formula & symmetry & method & result & measured \\
\hline
CrCoLiO$_3$ & C2/m & r2SCAN+U & volume 9.0 Å³ per atom & - \\
KBOS & Ima2 & r2SCAN+rVV10 & shear modulus 11.3 GPa; Young's modulus 28.2 GPa & - \\
GaFeN$_2$F$_6$ & Ima2 & r2SCAN+U & largest atomic moment 4.10 μB; magnetisation 0.00 T; lead of parallel spins over the best other order -44 meV per magnetic atom & - \\
Cu$_4$Y$_5$Si$_4$Br$_2$ & P$\bar{3}$m1 & DFT (PBE) & theoretical band gap 0.00 eV & - \\
Au$_2$YSi$_2$ (0 0 1) & I4/mmm & r2SCAN meta-GGA & surface energy 1.03 J/m² & - \\
CrKBr$_3$ & Pnma & a calculation of effective masses (r2SCAN on HSE06's structure, without spin-orbit coupling) & distance from the holes' edge to the other spin's 1.57 eV & - \\
elpasolite (AlNaK$_2$F$_6$) & - & r2SCAN meta-GGA & volume 13.2 Å³ per atom & volume = 13.36 Å³/atom (diffraction) \\
IrSbP & P21 & r2SCAN+rVV10 & density 10.35 g/cm³; cohesive energy 5.20 eV/atom & - \\
alpha-TiNBr & Pmmn & rev-vdW-DF2 & formation energy -1.49 eV per atom & - \\
NiCoMnGe & F$\bar{4}$3m & DFT (PBEsol) & formation energy -0.18 eV per atom & - \\
CuZn2GaTe4 & I-42m & HSE06 hybrid DFT & theoretical band gap 1.77 eV & - \\
Ti2InB & P63/mmc & r2SCAN meta-GGA & net magnetic moment 0.00 μB per atom & - \\
CuCsS & Cmcm & DFT (PBE) & density 3.25 g/cm³; energy above competing phases 9 meV/atom; cohesive energy 3.20 eV/atom & - \\
Au$_2$RbSb$_3$ & Cmcm & the learned potential PET-MAD, at its own relaxed structure and not DFT's & volume by a learned potential 30.23 Å³ per atom; formation energy by a learned potential -0.195 eV per atom; energy above rivals by a learned potential 72 meV per atom & - \\
Be$_{17}$Sc$_2$ & R$\bar{3}$m & DFT (PBE) & net magnetic moment 0.00 μB per atom & - \\
CuAgF$_3$ & P$\bar{1}$ & r2SCAN meta-GGA & volume 12.4 Å³ per atom & - \\